CaAuSb (P63mc), (10-10) surface, 12.1 Å film; DFT-HSE06; calculated smallest direct gap: 0.550 eV
Ca5S4Se (010) surface (C2/m, No. 12), thickness t = 8.0 Å; DFT-HSE06; calculated smallest direct gap: 3.210 eV
LuPo2Tl (11-20) surface (R-3m, No. 166), thickness t = 6.6 Å; DFT-HSE06; calculated smallest direct gap: 1.153 eV
LiAlTe2 (I-42d), (110) surface, 6.7 Å film; TASK; calculated smallest direct gap: 2.883 eV
Rb2TlBr3 (Immm), (001) surface, 21.5 Å film; DFT-HSE06; calculated smallest direct gap: 4.579 eV
AtCoO6Ra (11-20) surface (P312, No. 149), thickness t = 10.4 Å; DFT-HSE06; calculated smallest direct gap: 2.081 eV
In2GaP2As (Cm), (010) surface, 4.1 Å film; HSE03; calculated smallest direct gap: 2.318 eV
SeSr3Te2 (010) surface (Immm, No. 71), thickness t = 13.0 Å; DFT-HSE06; calculated smallest direct gap: 2.654 eV
HfN2Zn (110) surface (I-42d, No. 122), thickness t = 9.9 Å; DFT-HSE06; calculated smallest direct gap: 2.333 eV
Ba2S3Sr (P-3m1, No. 164); HSEsol; calculated smallest direct gap: 3.317 eV
NaRbS2Zn (100) surface (C2/c, No. 15), thickness t = 10.1 Å; HISS+SOC; calculated smallest direct gap: 2.905 eV
As4La5P (100) surface (Immm, No. 71), thickness t = 8.6 Å; DFT-HSE06; calculated smallest direct gap: 0.472 eV
Cl6InLi2Rb (11-20) surface (R-3, No. 148), thickness t = 6.4 Å; HSEsol+SOC; calculated smallest direct gap: 4.699 eV
Ge4Sn (101) surface (I4_1/a, No. 88), hydrogen-terminated film, 9.9 Å thick; DFT-HSE06; calculated smallest direct gap: 1.880 eV
As5B4Ga (100) surface (Imm2, No. 44), thickness t = 5.2 Å; DFT-HSE06; calculated smallest direct gap: 0.608 eV
Ag2BaHfSe4 (001) surface (I222, No. 23), thickness t = 12.8 Å; sX-LDA; calculated smallest direct gap: 1.896 eV
Li2O, (311) film, about 14 Å thick, with sodium in place of the outermost lithium; DFT-HSE06; calculated smallest direct gap: 2.517 eV
Ba2Zn2O2SeTe (P3m1), (11-20) surface, 8.4 Å film; DFT-HSE06; calculated smallest direct gap: 3.032 eV
Cl6GeScTl (P312, No. 149); DFT-HSE06; calculated smallest direct gap: 4.425 eV
Li2NbSe4V (P-6m2, No. 187); DFT-r2SCAN; calculated smallest direct gap: 0.567 eV
BiBrCa4Te2 (100) surface (I4/mmm, No. 139), thickness t = 9.4 Å; HISS+SOC; calculated smallest direct gap: 1.744 eV
In2Al2PAs3 (P3m1); DFT-r2SCAN; calculated smallest direct gap: 1.010 eV
Al2AsIn3P4 (Imm2, No. 44); HSE12; calculated smallest direct gap: 2.229 eV
Bi2Se3 (0001) surface (R-3c, No. 167), thickness t = 13.0 Å; HSEsol; calculated smallest direct gap: 1.511 eV; vs lab value: bulk Bi2Se3 (R-3m): band gap 0.3 eV (298 K)
Mg2O3Zn (Cmc2_1, No. 36); DFT-r2SCAN; calculated smallest direct gap: 3.180 eV
N2S2Sr5 (010) surface (C2/m, No. 12), thickness t = 9.7 Å; DFT-HSE06; calculated smallest direct gap: 1.537 eV
AgHgRbSe2 (C2/m, No. 12); HSEsol; calculated smallest direct gap: 0.756 eV
Ga3AlN4 (R3m), (11-20) surface, 6.3 Å film; HSEsol+SOC; calculated smallest direct gap: 3.067 eV; vs lab value: Ga3AlN4 (alloy, P63mc): band gap 3.95 eV (film, 106 nm, 300 K, spectroscopic ellipsometry)
S2SeZn3 (110) surface (Cmc2_1, No. 36), thickness t = 3.8 Å; HSE12s; calculated smallest direct gap: 4.190 eV
H6IrNaPb (110) surface (F-43m, No. 216), thickness t = 10.4 Å; HISS; calculated smallest direct gap: 3.301 eV
Hf4ZrS5Se5 (Cm), sheet, 1 layer; r2SCAN+D3(BJ); calculated smallest direct gap: 1.128 eV
Al2SiTe (110) surface (I-42d, No. 122), thickness t = 14.7 Å; HISS; calculated smallest direct gap: 1.500 eV